compound & space group & system & theory & volume [Å³ per atom] & experiment \\
\hline
tetragonal LuOI & P4/nmm & under biaxial strain of -2% in the (001) plane & PBE+D3(BJ) & 22 & unstrained LuOI (P4/nmm): volume = 22.80 Å³/atom (293 K, diffraction) \\
Ge2SiC & Pmm2 & - & PET-OMat-S (machine-learned potential) & 17 & - \\
rhombohedral Pb5Sn2S5Se2 & R3m & under biaxial strain of +1.5% in the (10-10) plane & DFT (PBE) & 28 & - \\
hexagonal GaAs & P63/mmc & - & DFT (PBE) & 20 & GaAs (F-43m): volume = 22.59 Å³/atom (diffraction) \\
CoNi3Si8 & Pmmm & +1.5% biaxial strain in the (001) plane & GFN1-xTB (tight binding) & 15 & - \\
InGaPAs & Pmm2 & +1% biaxial strain in the (100) plane & PW91 & 25 & - \\
monoclinic NiSbTe4 & P2/m & uniaxial strain ε = -1.6% along [100] & DFT-LDA & 26 & - \\
orthorhombic P & Cmce & at 2 GPa & PBE+D3(BJ) & 16 & P (Cmce) at ambient pressure: volume = 19.03 Å³/atom (293 K, diffraction) \\
rhombohedral Li2NbOsS6 & R-3 & at 6 GPa & DFT (PBEsol) & 16 & - \\
rhombohedral Nb3Mo3Co7 & R3m & - & r2SCAN meta-GGA & 13 & - \\
Nb4CN3 & Pm-3m & - & DFT (PBE) & 11 & - \\
Ge3Si3N8 & Pm & -0.8% biaxial strain in the (010) plane & PET-MAD-S 1.6 (machine-learned potential) & 11 & - \\
NaWOH3 & P-1 & - & WC & 10 & - \\
trigonal ordered Cd0.25Zn0.75O & P3m1 & uniaxial strain ε = +1.5% along [0001] & DFT (PBEsol) & 13 & - \\
β-Sb2Te3 & - & - & PBE+D3(BJ) & 31 & Sb2Te3 (R-3m): volume = 31.24 Å³/atom (diffraction) \\
tetragonal GaSn & I-4m2 & - & optB88-vdW & 25 & - \\
tetragonal CaPd2Si2 & I4/mmm & at 6 GPa & DFT-LDA & 16 & - \\
monoclinic Pt3NiGeSi3 & Pm & under biaxial strain of -0.8% in the (001) plane & MACE-MPA-0 (machine-learned potential) & 15 & - \\
BaCaTi2O6 & Amm2 & - & DFT (PBEsol) & 12 & - \\
tetragonal GeGa2Te4 & I-4m2 & - & CHGNet 0.3.0 (machine-learned potential) & 28 & - \\
hexagonal MoSeTe & P-6m2 & uniaxial strain ε = +2.25% along [1-100] & DFT-LDA & 22 & - \\
orthorhombic ordered In0.5Ga0.5As0.5Sb0.5 & Pmm2 & - & MACE-MPA-0 (machine-learned potential) & 30 & - \\
orthorhombic Gd2Mo4Si5 & Ibam & - & PBE+U & 17 & - \\
tetragonal TiMoIr3Co3 & P-4m2 & under biaxial strain of +1% in the (001) plane & DFT (PBE) & 13 & - \\
Mg2InGa3O8 & R-3m & -0.8% biaxial strain in the (0001) plane & MACE-MPA-0 (machine-learned potential) & 11 & - \\
21R-SiC & R3m & -1% uniaxial strain along [0001] & DFT (PBEsol) & 10 & unstrained SiC (P3m1): volume = 10.35 Å³/atom (diffraction) \\
cubic Mo2Ni & Fm-3m & - & EAM (force field) & 17 & - \\
RuCoNi2Si8 & P2/m & at 7.5 GPa & PET-OMat-S (machine-learned potential) & 13 & - \\
HfMn3Fe3SiGe5 & P2 & +1.6% biaxial strain in the (100) plane & DFT (PBEsol) & 13 & - \\
hexagonal HfV & P-6m2 & - & PET-OMat-S (machine-learned potential) & 18 & - \\
rhombohedral ordered AlAs0.5Sb0.5 & R3m & - & PET-OMAD-S (machine-learned potential) & 26 & - \\
Si3C & R3m & at 10 GPa & Tersoff (force field) & 13 & - \\